Computed values

formula & space group & case & functional & result & measured \\
\hline
AcPt₃ & P6₃/mmc, #194 & - & DFT-r2SCAN & RMS Fermi velocity v_F,rms 3.31 10⁵ m/s; ħω_p,a 2.87 eV; ω_p (E ∥ b) 2.87 eV; c-axis plasma energy ħω_p 2.87 eV & - \\
Li₄Nb₃TeO₁₂ & P1, #1 & - & DFT-r2SCAN & shear modulus 77 GPa; Young's modulus (Y) 190 GPa & - \\
TiSnO₄ & I4₁md, #109 & gap: G0W0 & G₀W₀@r2SCAN & theoretical smallest direct gap from G₀W₀, neglecting the electron–hole interaction 3.69 eV & - \\
MnPd4Au3 & I4/mmm & - & DFT-r2SCAN & V/N 16 A^3/atom & - \\
CoMnV₄O₁₂ & C2, #5 & - & r2SCAN+U & total magnetic moment per atom 0.4 μB/atom & - \\
DySb & Fm-3m & - & DFT-r2SCAN & ρ_calc 7.98 g cm⁻³; formation energy with respect to competing phases -303 meV/atom; N(E_F) 0.11 per eV per atom & - \\
half-Heusler YPdSb & F4̄3m, #216 & - & DFT-r2SCAN & lattice thermal conductivity along the a axis at 300 K from the Boltzmann transport equation with r2SCAN 7.14 W/(m·K); BTE-calculated b-direction phonon thermal conductivity κ_ph at 300 K in r2SCAN 7.14 W/(m·K); lattice thermal conductivity along the c axis at 300 K (BTE, r2SCAN) 7.14 W/(m·K); thermal-conductivity-weighted median phonon mean free path at 300 K from r2SCAN BTE calculations 28.1 nm; average lattice thermal conductivity κ_L at 300 K without isotope scattering (Boltzmann transport equation, r2SCAN) 7.31 W/(m·K); 4-phonon to total scattering rate ratio for heat-carrying modes (phonon BTE, r2SCAN, 300 K) 10.0 % & thermal conductivity = 2.4 W/(m K) (300 K, lattice part) \\
Ni₂Ir & Immm, #71 & - & DFT-r2SCAN & RMS Fermi velocity v_F,rms 3.96 10⁵ m/s; ħω_p,a 6.74 eV; ω_p (E ∥ b) 4.57 eV; c-axis plasma energy ħω_p 4.81 eV & - \\